(11-20)-oriented intermetallic Ni2AgIn2 surface (P3m1), 4.3 Å thick layer | HSE | WF 4.21 eV
intermetallic Ru3CuAl4 (P4/mmm), neutral ruthenium vacancy (VRu) (site 1 of 3), 32-atom host supercell, chemical potentials taken from the elemental phases | HSE (remark: doubtful: it includes the strain energy of another functional's geometry) | formation energy E_f 1.63 eV
intermetallic RhPt2Ga2 (P-3m1) | DFT-LDA | DOS near EF (about ±0.2 eV) 0.220 states/eV per atom
potassium tantalum nitride KTaN2 (I-42d), (1 1 0) slab, 8.2 Å thick layer | GGA-PBEsol | conduction band minimum below the vacuum level 2.59 eV
magnesium nickel silicide MgNiSi (Pnma) | HSE (remark: doubtful: it includes the strain energy of another functional's geometry) | formation enthalpy -0.43 eV/atom
Te2As2S (R-3m), nanosheet, 1L | PET-OMat-S+D3(BJ) (machine-learned potential) | cleavage energy Ecl 0.43 J m-2
strontium silver germanide Sr2AgGe2 (C2/m) | r²SCAN | smallest interatomic separation 2.445 Å
CsTi5Se8 (C2/m) | r²SCAN | DOS near EF (about ±0.4 eV) 0.656 states/eV per atom
nickel silicide Ni2Si (Pmmn) | GGA-PBEsol | average volume per atom 10.7 Å³ per atom [observed: Ni2Si (P63/mmc): volume 10.22 Å³/atom (diffraction)]
iridium platinum nickel silicide Ir3PtNi4Si8 (Pm), neutral nickel vacancy (VNi) (site 4 of 4), 32-atom host supercell, chemical potentials taken from the elemental phases | GGA-PBEsol | formation energy E_f 2.02 eV
SbBrCl3 (P1) | rev-vdW-DF2 | theoretical maximum gap around the Fermi energy 1.912 eV | theoretical E_LUMO − E_HOMO 1.346 eV
palladium copper gallium arsenide Pd4CuGaAs (P4/mmm), neutral gallium vacancy (VGa), supercell of 28 atoms | r²SCAN | average outward displacement of the defect's nearest neighbors -0.023 Å | largest displacement of a host atom 0.056 Å
(0 1 0)-oriented intermetallic CoGa2 surface (Fddd), 4.3 Å thick layer | r²SCAN | mean distance to the closest neighbouring atom 2.326 Å | film thickness measured between the outermost atomic centers 3.516 Å | smallest interatomic separation 2.271 Å
tetragonal BaWO4, indium substituting for tungsten (InW), 1/8 substitution | GGA-PBEsol | net spin magnetisation per cell 3 μ_B | maximum atom-resolved spin moment 0.550 μ_B
titanium nickel arsenide Ti2NiAs (P-1), phosphorus substituting for arsenic (PAs), 1/8 substitution | DFT-LDA (remark: doubtful: it includes the strain energy of another functional's geometry) | energy of substitution -0.91 eV
MnIr3 (Pm-3m), (111) surface, 6.5 Å film | MACE-MPA-0 (machine-learned potential) | γ_surf 2.33 J m-2
sodium holmium sulfide NaHoS2 (R-3m) | HSEsol (remark: not the ground state) | maximum atom-resolved spin moment 3.952 μ_B
barium scandium hafnium oxide BaSc2HfO6 (Pmc21) | HSE | theoretical maximum gap around the Fermi energy 5.207 eV | theoretical E_LUMO − E_HOMO 5.207 eV
(11-20)-oriented NiAs-type MgTe surface (P63/mmc), 8.4 Å thick layer | HSE | γ_surf 0.23 J m-2
BeMg3S4 (I-42m) | r2SCAN50 | theoretical energy band gap 6.96 eV
2H-TaS2 | DFT-LDA | DOS near EF (about ±0.4 eV) 0.647 states/eV per atom
intermetallic Sc5InAl2 (I4/mcm), lutetium substituting for scandium (LuSc) (6-fold site), 1/20 substitution | MS0 | DOS near EF (about ±0.4 eV) 0.891 states/eV per atom
chromium nitride CrN (I4/m) | r²SCAN | unit-cell edge length a 7.517 Å
6H-BaFeO3 (P63/mmc), sodium substituting for barium (NaBa) (site 2 of 2), 1/6 substitution | r2SCAN+rVV10 (remark: doubtful: it includes the strain energy of another functional's geometry) | energy of substitution 4.29 eV